DFT results

compound	space group	case	observed	method	remark	result
trigonal CrMo$_{4}$N$_{8}$Zr$_{3}$	P3m1	-0.8% [0001] uniaxial strain	-	DFT (PBEsol)	doubtful	density of states within about 0.4 eV of the Fermi level 0.501 states/eV per atom; energy relative to the unstrained cell 1.212 meV/atom; uniaxial stress, positive in tension -4.718 GPa
MnFePtNi	Pmm2	-1.5% biaxial strain in the (001) plane, other dimensions held	-	DFT (PBE)	-	density of states within about 0.4 eV of the Fermi level 0.979 states/eV per atom; largest spin moment on one atom 3.432 μB; energy relative to the unstrained cell 8.001 meV/atom; mean in-plane stress, positive in tension -6.352 GPa
Ti2TaC2Si	P63mc	-	-	PW91	-	density of states within about 0.4 eV of the Fermi level 0.308 states/eV per atom
trigonal Hf$_{2}$O$_{8}$SiW	P3m1	pressurized to 4 GPa	-	optB88-vdW	-	density of states within about 0.4 eV of the Fermi level 0.357 states/eV per atom
orthorhombic SRO	Pnma	[010]–[001] shear strain: +1.5%	SrRuO3 (Pnma): ordered moment = 1.4 μB (for Ru, at a low temperature, by neutron diffraction, on a powder)	DFT (PBE)	-	density of states within about 0.4 eV of the Fermi level 0.466 states/eV per atom; spin polarisation near the Fermi level -32.70 %; largest spin moment on one atom 1.365 μB
orthorhombic Ge$_{3}$Pt$_{2}$	Pnma	+2.4% uniaxial deformation along [001], cell otherwise fixed	-	DFT (PBEsol)	-	density of states within about 0.4 eV of the Fermi level 0.269 states/eV per atom; energy relative to the unstrained cell 7.340 meV/atom; uniaxial stress, positive in tension 5.745 GPa
trigonal Ge$_{2}$PbV	P3m1	lattice fixed to that of PbSiGe$_{2}$	-	r2SCAN meta-GGA	doubtful	density of states within about 0.4 eV of the Fermi level 0.562 states/eV per atom; spin polarisation near the Fermi level 17.37 %; largest spin moment on one atom 1.591 μB
MoTe2	P21/m	+0.5% uniaxial strain along [010]	-	r2SCAN+D3(BJ)	-	density of states within about 0.4 eV of the Fermi level 0.308 states/eV per atom; energy relative to the unstrained cell 0.187 meV/atom; uniaxial stress, positive in tension 0.425 GPa
orthorhombic ordered W$_{5}$Ge$_{0.5}$Si$_{2.5}$	Fmm2	+2.4% [010] uniaxial strain	-	DFT (PBEsol)	-	density of states within about 0.4 eV of the Fermi level 0.559 states/eV per atom; energy relative to the unstrained cell 9.349 meV/atom; uniaxial stress, positive in tension 8.650 GPa
WMo2VSe8	Pmm2	-	-	DFT (PBE)	doubtful	density of states within about 0.4 eV of the Fermi level 0.283 states/eV per atom
orthorhombic O$_{8}$TaV$_{3}$	Amm2	+1% [010] uniaxial strain	-	r2SCAN meta-GGA	-	density of states within about 0.4 eV of the Fermi level 0.290 states/eV per atom; spin polarisation near the Fermi level 99.91 %; largest spin moment on one atom 1.694 μB
CrTiNbN3	P-3m1	+2.4% uniaxial strain along [0001]	-	DFT (PBEsol)	-	density of states within about 0.4 eV of the Fermi level 0.492 states/eV per atom; spin polarisation near the Fermi level 8.65 %; largest spin moment on one atom 2.207 μB; uniaxial stress, positive in tension 6.349 GPa
AuCu9In2	Cmmm	at 6 GPa	-	r2SCAN meta-GGA	-	density of states within about 0.4 eV of the Fermi level 0.288 states/eV per atom
cubic CdCo$_{3}$N	Pm-3m	ferromagnetic order	-	DFT (PBEsol)	-	density of states within about 0.4 eV of the Fermi level 0.981 states/eV per atom; spin polarisation near the Fermi level -44.72 %; largest spin moment on one atom 1.026 μB
Hf4Co7Ge6	Im-3m	at 5 GPa	-	DFT (PBE)	doubtful: the average over energy may be far from the value at the Fermi level itself, and can even change the other way	density of states within about 0.4 eV of the Fermi level 0.426 states/eV per atom
Sr3ZrMoO7	I4mm	-	-	WC	-	density of states within about 0.4 eV of the Fermi level 0.250 states/eV per atom; spin polarisation near the Fermi level 6.84 %
hexagonal Ge$_{6}$Mn$_{6}$Sc	P6/mmm	+2% [1-100] uniaxial strain	unstrained Ge6Mn6Sc (P6/mmm): ordered moment = 2.12 μB (for Mn, 1.5 K, neutron powder diffraction)	DFT (PBE)	-	density of states within about 0.4 eV of the Fermi level 0.532 states/eV per atom; spin polarisation near the Fermi level 4.03 %; largest spin moment on one atom 2.064 μB; energy relative to the unstrained cell 4.214 meV/atom; uniaxial stress, positive in tension 4.669 GPa
MgCuW2O8	P2	-	-	DFT (PBEsol)	-	density of states within about 0.4 eV of the Fermi level 0.221 states/eV per atom; spin polarisation near the Fermi level -80.29 %; largest spin moment on one atom 0.621 μB
Ta3NbV2N6	P321	+1.6% biaxial strain in the (0001) plane	-	DFT (PBEsol)	-	density of states within about 0.4 eV of the Fermi level 0.222 states/eV per atom; energy relative to the unstrained cell 11.09 meV/atom; mean in-plane stress, positive in tension 10.50 GPa
trigonal Al$_{4}$C$_{4}$Zr	P-3m1	+2% [1-100] uniaxial strain	-	DFT (PBE)	-	density of states within about 0.4 eV of the Fermi level 0.120 states/eV per atom; energy relative to the unstrained cell 4.209 meV/atom; uniaxial stress, positive in tension 5.742 GPa
α-pentatantalum trisilicide	I4/mcm	I4/mcm starting geometry	-	DFT (PBEsol)	-	density of states within about 0.4 eV of the Fermi level 0.367 states/eV per atom; energy relative to the Fmmm structure 2.38 meV/atom
Pb5HgSe5Te	P3m1	-	-	WC	-	density of states within about 0.4 eV of the Fermi level 0.074 states/eV per atom
ReW3S2Se6	Pm	+1.5% biaxial strain in (001), no Poisson relaxation	-	DFT-LDA	-	density of states within about 0.4 eV of the Fermi level 0.214 states/eV per atom
orthorhombic Au$_{3}$CuSn$_{4}$	Pmma	-	-	MS2	-	density of states within about 0.4 eV of the Fermi level 0.358 states/eV per atom
Ga2NI	P3m1	-	-	r2SCAN meta-GGA	-	density of states within about 0.4 eV of the Fermi level 0.286 states/eV per atom
PbGe5C2	P3m1	-	-	DFT-LDA	-	density of states within about 0.4 eV of the Fermi level 0.196 states/eV per atom
trigonal SSeV	P3m1	(0001) in-plane biaxial strain of +2%	-	vdW-DF-cx	-	density of states within about 0.4 eV of the Fermi level 0.506 states/eV per atom; spin polarisation near the Fermi level -19.17 %; largest spin moment on one atom 0.876 μB
hexagonal MoNbS$_{8}$Ti$_{2}$	P-6m2	+1.6% [11-20] uniaxial strain	-	PBE+D3(BJ)	-	density of states within about 0.4 eV of the Fermi level 0.409 states/eV per atom; energy relative to the unstrained cell 2.064 meV/atom; uniaxial stress, positive in tension 2.413 GPa
trigonal HgNi$_{2}$Sn	P-3m1	-	-	DFT (PBE)	-	density of states within about 0.4 eV of the Fermi level 0.625 states/eV per atom
trigonal HfN$_{3}$NbZr	P3m1	-	-	DFT (PBE)	-	density of states within about 0.4 eV of the Fermi level 0.381 states/eV per atom
trigonal CGe$_{5}$Si$_{4}$Ta$_{2}$	P3m1	-	-	r2SCAN meta-GGA	doubtful: it relaxed to a cell whose proportions differ from the given one's by over 8%	density of states within about 0.4 eV of the Fermi level 0.519 states/eV per atom
orthorhombic Ge$_{2}$NbSi$_{8}$Zr	Amm2	-	-	DFT (PBEsol)	-	density of states within about 0.4 eV of the Fermi level 0.322 states/eV per atom